NbMoS4 in P-3m1, trigonal, (0001) plane strained biaxially by +0.8% / GFN1-xTB (tight binding) (remark: doubtful: it relaxed to a cell whose proportions differ from the given one's by over 8%) / V/N 17 Å^3/atom
Ga2PAs in Cm, monoclinic / r2SCAN / mean Ga-site bond distance (CN = 4) 2.406 Å
InS in C2/m, monoclinic / PBE+D3(BJ) / V/N 23 Å^3/atom [experiment: InS (Pnnm): volume 23.29 Å³/atom (diffraction)]
AlN in P6_3/mmc, hexagonal / GW (G₀W₀@PBE) / calculated minimum direct band gap 3.966 eV [experiment: AlN (F-43m): smallest direct gap 5.93 eV (film, spectroscopic ellipsometry)]
KAgGeF6 in F-43m, cubic / PBE0@PBE / calculated band gap 5.1 eV
SiGe3O8 in Immm, orthorhombic, P = 4.5 GPa / PBEsol / distance from O to its farthest first-shell neighbor 1.905 Å / volume strain ε_V -1.784 %
VSnSe4 in P-3m1, trigonal / LDA (remark: doubtful: it includes the strain energy of another functional's geometry) / E_f -0.4 eV/atom
InBNP in P3m1, trigonal / PBEsol / bulk modulus B_0 136 GPa
Sc3Al2N5 in C2/m, monoclinic / PBE (remark: without LO-TO splitting) / maximum zone-center phonon frequency (no LO-TO splitting) 629 cm^-1
NbWS3Se in P3m1, trigonal, (0001) plane strained biaxially by +1.5% / rev-vdW-DF2 / perpendicular strain ε_⊥ along the (0001) normal -0.503 %
MnP-type FeAs, (010) plane strained biaxially by +2.4% / LDA / magnetization M 0.0 μB per atom
ZrNbN2 in Fd-3m, cubic / PBEsol / E_f -1.6 eV/atom
ZnGeO3 in C2/m, monoclinic, with the lattice vectors of ZnSnO3 / HSEsol / calculated minimum direct band gap 2.097 eV
BeFeNi2 in P4/mmm, +2.25% biaxial strain in the (001) plane / PBEsol / magnetization M 0.8 μB per atom
CaV2O6 in C2/m, monoclinic / PBE / static dielectric constant 12 [experiment: static permittivity 10.2 (powder, microwave dielectric measurement)]
La2Zr2O7 in Fd-3m, -1.6% uniaxial strain along [001] / PBEsol / calculated band gap 3.8 eV